{"formula": "AgSrF₄", "sg": "I4/mcm, #140", "xc": "r²SCAN", "crystallographic density Dx [g/cm^3]": 4.89, "E_hull (compound itself excluded from the hull) [meV atom⁻¹]": -10, "E_coh per atom [eV/atom]": 4.16}
{"formula": "black arsenic", "xc": "r2SCAN+rVV10", "E_form [eV/atom]": 0.0, "expt.": "As (yellow): formation enthalpy = 14.6 kJ/mol (relative to gray arsenic)"}
{"formula": "NaBeSb", "sg": "P4/nmm, #129", "xc": "HSE06", "mean atomic volume [Å^3/atom]": 21, "expt.": "NaBeSb (P63/mmc): volume = 23.10 Å³/atom (diffraction)"}
{"formula": "LuCuSe₂", "sg": "P3m1, #156", "xc": "DD-r2SCANH with spin-orbit coupling", "calculated electronic band gap [eV]": 2.0}
{"formula": "PbV₂O₆ (lead metavanadate)", "sg": "C2/m, #12", "xc": "r2SCAN+rVV10", "mean atomic volume [Å^3/atom]": 14}
{"formula": "Mg₂RuH₄", "sg": "Cmcm, #63", "xc": "r²SCAN", "magnetic moment per atom [μB/atom]": 0.0}
{"formula": "Ag₃BiI₆", "sg": "C2/m, #12", "xc": "r2SCAN+rVV10", "crystallographic density Dx [g/cm^3]": 6.36, "E_hull (compound itself excluded from the hull) [meV atom⁻¹]": 11, "E_coh per atom [eV/atom]": 2.43}
{"formula": "TcN4Cl2", "sg": "I4/mmm", "xc": "r2SCAN+rVV10", "mean atomic volume [Å^3/atom]": 16}
{"formula": "SrCu₅Sb₃", "sg": "Cmcm, #63", "xc": "r²SCAN", "crystallographic density Dx [g/cm^3]": 7.20, "E_hull (compound itself excluded from the hull) [meV atom⁻¹]": 63, "E_coh per atom [eV/atom]": 3.43, "N(EF) [per eV per atom]": 0.33}
{"formula": "scheelite-type sodium lanthanum tungstate", "sg": "I4̄, #82", "xc": "an optimally tuned hybrid (PBE-based)", "tuned short-range exact-exchange mixing parameter [%]": 24.4, "second central moment of the Wannier function used in the tuning procedure [Å²]": 1.09}
{"formula": "KAgPtBr6", "sg": "R3", "xc": "r2SCAN+rVV10", "E_form [eV/atom]": -0.7}
{"formula": "Ba₂CoTaO₆", "sg": "P4/mbm, #127", "xc": "r2SCAN+U", "E_form [eV/atom]": -2.8}